Simulation summary

Compound & Symmetry & Case & Theory & Volume per atom [Å³/atom] & experiment \\
\hline
trigonal Zn$_{2}$NiO$_{3}$ & P-3m1 & - & SevenNet-l3i5 (machine-learned potential) & 9.9 & - \\
Bi2S3 & R-3m & at 2 GPa & vdW-DF & 25.7 & Bi2S3 (Pnma) at ambient pressure: volume = 24.91 Å³/atom (diffraction) \\
trigonal Pt$_{3}$Nb$_{2}$S$_{8}$ & P-3m1 & - & r²SCAN+D3(BJ) & 24.7 & - \\
hexagonal Cs$_{6}$AgAuO$_{2}$ & P-6m2 & - & AM05 & 38.6 & - \\
NiAs-type MoN & P63/mmc & at 1.5 GPa & MS0 & 9.9 & MoN (P63mc) at ambient pressure: volume = 10.01 Å³/atom (diffraction) \\
CuSnZn2O4 & Imm2 & at 2 GPa & rev-vdW-DF2 & 14.4 & - \\
orthorhombic MoPt$_{2}$ & Immm & at 4 GPa & PET-OMAD-S (machine-learned potential) & 14.7 & MoPt2 (Immm) at ambient pressure: volume = 15.06 Å³/atom (diffraction) \\
monoclinic Ca$_{3}$Tl$_{4}$Al$_{2}$ & C2/m & - & MS-PBEl & 26.9 & - \\
Rb2LaYTe4 & P2/m & - & DFT-PBEsol & 37.8 & - \\
Fe6CN2 & P-31m & - & DFT-PBEsol & 9.1 & - \\
hexagonal Zn$_{3}$PdGa$_{3}$Sn$_{2}$ & P-62m & - & DFT-PBEsol & 18.5 & - \\
tetragonal Mn$_{2}$AlGa & P4/mmm & - & DFT (LDA) & 12.3 & - \\